Simulation summary

HSE06 run on C14H17ClN2 in P-1, #2 finished: calculated band gap = 4.98 eV
r²SCAN run on Au8In2Sb in C2/m, #12 finished: permittivity at 633 nm (ε1) = -17, permittivity at 633 nm (ε2) = 22
r²SCAN run on Co3MnTe4 in P-43m, #215 finished: plasma frequency = 0.55 eV, rms Fermi velocity = 1.40 ×10⁵ m/s, resistivity times mean free path = 273 ×10⁻¹⁶ Ω m²
r²SCAN run on CoSi in Pnma, #62 finished: gap slope with pressure = -18.7 meV/GPa, calculated gap slope with log volume = 3.52 eV, calculated least direct gap slope with log volume = 1.19 eV, log moment slope with log volume = 2.75, hydrostatic bulk modulus = 188 GPa [experimental value: CoSi (P213): bulk modulus = 207 GPa]
r²SCAN run on Ag5PaS5 in C2/m, #12 finished: mean Bader charge (Ag) = 0.44 e, mean Bader charge (Pa) = 2.31 e, mean Bader charge (S) = -0.91 e
r²SCAN run on Mn2Co2IrPtGa2 in P-4m2, #115 finished: interband ε2 (0.5 eV) = 38, interband ε2 (0.75 eV) = 22, interband ε2 (1 eV) = 15, interband ε2 (1.25 eV) = 13, interband ε2 (1.5 eV) = 14, interband ε2 (2 eV) = 14
r²SCAN run on Hf2ZrAg in P4/mmm, #123 finished: resistivity times mean free path along worst axis = 24.9 ×10⁻¹⁶ Ω m²
r²SCAN run on Ni2IrPt2 in R-3m finished: colour CIELAB (L*) = 87, colour CIELAB (a*) = 1, colour CIELAB (b*) = 1, colour CIELAB (C*) = 2
r²SCAN run on Y3Cu2Al9 in Immm, #71 finished: absorption of a small sphere in water (400 to 700 nm) = 11 μm²/μm³, absorption of a small sphere in water (700 to 1350 nm) = 4.0 μm²/μm³
r²SCAN run on Hf4CuN2 in Cmcm, #63 finished: formation energy = -1.23 eV/atom
r²SCAN run on Sr2Au4ZnGe3 in P-4m2, #115 finished: electrons per atom (filled shells, Ge 4p) = 3.4, band centre from the Fermi level (filled shells, Ge 4p) = -3.18 eV
r²SCAN run on NaH2PO4·H2O in Pna21, #33 finished: hole mass (along a) = 7.5 m_e, hole mass (along b) = 32 m_e, hole mass (along c) = 42 m_e